Simulation summary

With revPBE, we obtain for L12 FePt$_{3}$ (remark: not the ground state) a density of states N(E) averaged over approximately E$_{F}$ ± 0.2 eV of 1.014 states/eV per atom, an average Fermi velocity of 3.269 10⁵ m/s, a DOS spin polarization near E$_{F}$ of -33.86 % and a highest spin moment of any atom of 3.363 Bohr magnetons. Experiment gives it an ordered moment of 3.3 μB (for Fe, neutron diffraction). Calculations on Co1 Mo3 (Immm) with SevenNet-l3i5 (machine-learned potential) (remark: not the ground state) yield a bulk modulus K of 241 GPa.